Calculated properties

r2SCAN+rVV10 gives AgInSi2Sb4 in I-42m a total magnetic moment per atom of 0.00 μB per atom.
r2SCAN+rVV10 gives the Tc-Ga-Sn compound TcGa2Sn in Cmce a K0 of 95 GPa.
DFT (r2SCAN) predicts that a (001) slab of nickel gallium oxide Ni2GaO4 in Imma has a surface energy γ of 1.27 J/m2.
DFT (r2SCAN) predicts that V6SiC3 in P2_1/m has a volumetric mass density of 5.68 g/cm3, a decomposition energy ΔEd (compound minus competing phases) of 91 meV per atom, an E_coh of 6.10 eV atom⁻¹ and a density of states at the Fermi energy of 0.54 per eV per atom.
DFT (r2SCAN) gives LiLa3Al6Th4Si6O10 in R3m a formation energy from the elements of -2.22 eV atom⁻¹.
r2SCAN+rVV10 gives MoAs2Te2 in P6_3/mmc a volumetric mass density of 6.34 g/cm3, a decomposition energy ΔEd (compound minus competing phases) of 18 meV per atom and an E_coh of 3.58 eV atom⁻¹.
DFT (r2SCAN) predicts that ThNiPb in P63mc has a formation energy from the elements of -0.52 eV atom⁻¹.
DFT (r2SCAN) gives the niobium technetium germanide Nb5TcGe4 in P4/m (remark: the magnetic order is undecided) a total magnetic moment per atom of 0.00 μB per atom.
r2SCAN+rVV10 predicts that Ga2PSe in P4_2/m has a total magnetic moment per atom of 0.00 μB per atom.
hybrid DFT (HSE06) predicts that Ca3Sb2 in P-3m1 has a total magnetic moment per atom of 0.00 μB per atom.
DFT (PBEsol) predicts that RhSn in P6/mmm has a volumetric mass density of 9.63 g/cm3, a decomposition energy ΔEd (compound minus competing phases) of 20 meV per atom and a density of states at the Fermi energy of 0.29 per eV per atom.
DFT (PBEsol) gives the titanium chromium germanide Ti3Cr2Ge3 in P6_3/mcm a hardening of the highest Raman-active phonon for 1% linear compression of 15.2 1/cm.
DFT (r2SCAN) predicts that the (01-12) ferroelectric lithium niobate surface has a surface energy γ of 0.89 J/m2.
Boltzmann equation in PET-MAD, on a structure that the potential relaxed and DFT didn't predicts that Cs2HgCd2Te3S in C2 (temperature: 300) has a mean relative phonon linewidth at 300 K (BTE, machine-learning potential) of 18.41 %.
Measurements on CrO2 (P42/mnm) find a bulk modulus of 235 GPa (powder, high-pressure X-ray diffraction). r2SCAN+U gives CrO2 (chromium dioxide) in Cmcm a K0 of 107 GPa.
DFT (PBEsol) gives the calcium yttrium nitride Ca2Y3N4 in R-3m a cell volume per atom of 17.0 A^3/atom.
DFT (r2SCAN) gives a (130) slab of hafnium titanium oxide HfTi2O in Cmmm a vacuum work function of 4.38 eV.
DFT (r2SCAN) predicts that the beryllium rhodium oxide BeRh2O4 in Fd-3m has a volumetric mass density of 6.92 g/cm3, a decomposition energy ΔEd (compound minus competing phases) of 147 meV per atom and an E_coh of 5.08 eV atom⁻¹.
r2SCAN+rVV10 predicts that a (110) slab of thallium telluride TlTe3 in Im-3m has a surface energy γ of 0.24 J/m2.
DFT (r2SCAN) predicts that ScBO3 in Cmcm has a decomposition energy ΔEd (compound minus competing phases) of 34 meV per atom.
DFT (r2SCAN) gives a (102) slab of Hf-Zr-Cu-Au compound Hf2Zr2CuAu in P4/mmm a surface energy γ of 1.90 J/m2.
an independent-particle absorption spectrum (r2SCAN+U) predicts that Ca2CuTaO6 in P21/c has a maximum theoretical power conversion efficiency (PCE) of a solar absorber layer 100 nm thick of 28.8 %.
r2SCAN+rVV10 gives Zn6Ga2Sb4Te5 in P2_1 a shear elastic modulus of 25 GPa and a modulus of elasticity of 65 GPa.
Boltzmann equation in r2SCAN gives Be4Sb2SiTe3 in I-4m2 (temperature: 300) an orientationally averaged κ_lat at 300 K from r2SCAN of 51.8 W/(m K), a lattice thermal conductivity along the least conductive direction at 300 K (BTE, r2SCAN) of 33.85 W/(m K), a lattice thermal conductivity anisotropy ratio κ_max/κ_min at 300 K (BTE, r2SCAN) of 1.79, an average phonon linewidth-to-frequency ratio at 300 K from the Boltzmann transport equation with r2SCAN of 0.24 % and an off-diagonal share of the lattice thermal conductivity at 300 K from r2SCAN Boltzmann transport of 0.17 %.
DFT (r2SCAN) predicts that Cu7MgGe8O24 in P2/m has a formation energy from the elements of -1.48 eV atom⁻¹.
r2SCAN+rVV10 gives (NH4)2K10NaZn6RhF28 in P1 a volumetric mass density of 3.49 g/cm3 and an E_coh of 3.84 eV atom⁻¹.
G₀W₀@r2SCAN predicts that Hf4CN3 in P4/mmm (start: r²SCAN) has a τe at 2 eV (G₀W₀) of 8.8 fs, a λ_IMFP of electrons at an energy of 2 eV (G0W0) of 8.7 nm, a G0W0 quasiparticle lifetime of holes 2 eV below the Fermi level of 10.1 fs, a hot-hole inelastic mean free path λh at 2 eV from one-shot GW of 7.9 nm and a λ_IMFP of electrons at an energy of 5 eV (G0W0) of 1.3 nm.
r2SCAN+rVV10 gives Bi2TeS2 in R3m a lattice contribution to the thermal conductivity at 300 K, maximized over direction (Boltzmann equation, r2SCAN functional) of 2.11 W/(m K).
HSE06, on the structure from r2SCAN+U, of the electrons alone, at long wavelengths predicts that the manganese titanium oxide MnTi2O5 in Cmcm has an index of refraction of 2.188 and a birefringence of 0.114.
G₀W₀@r2SCAN gives Fe2P-type palladium silicide a τe at 2 eV (G₀W₀) of 18.4 fs, a λ_IMFP of electrons at an energy of 2 eV (G0W0) of 11.0 nm, a λ_IMFP of electrons at an energy of 5 eV (G0W0) of 2.3 nm, a G0W0 quasiparticle lifetime of holes 2 eV below the Fermi level of 16.9 fs and a hot-hole inelastic mean free path λh at 2 eV from one-shot GW of 2.1 nm.
Boltzmann equation in r2SCAN, with Al's mass set to 13.5 gives Al2SeO6 in P-31m (temperature: 300, mass of: Al, mass: 13.5) a share of κ_lat due to interband phonon tunnelling at 300 K (r2SCAN, Boltzmann equation, mass substitution on one element) of 1.31 %, a relative weight of four-phonon processes in the scattering of heat-conducting phonons at 300 K after changing the mass of one atomic species (r2SCAN Boltzmann transport) of 2.1 %, a κ-weighted median phonon MFP at 300 K with mass substitution on one element (Boltzmann transport, r2SCAN meta-GGA) of 46.6 nm, a BTE-calculated LTC along the a axis at 300 K using r2SCAN with one element assigned a different mass of 32.93 W/(m K), a κl,b (300 K, BTE, r2SCAN, mass substitution on one element) of 32.93 W/(m K) and a lattice thermal conductivity along the c axis at 300 K (BTE, r2SCAN, one element's mass modified) of 48.46 W/(m K).
Experimentally, FeAl (Pm-3m) has a volume of 12.32 Å³/atom (diffraction). DFT (r2SCAN) predicts that FeAl in P4/mmm has a cell volume per atom of 12.6 A^3/atom.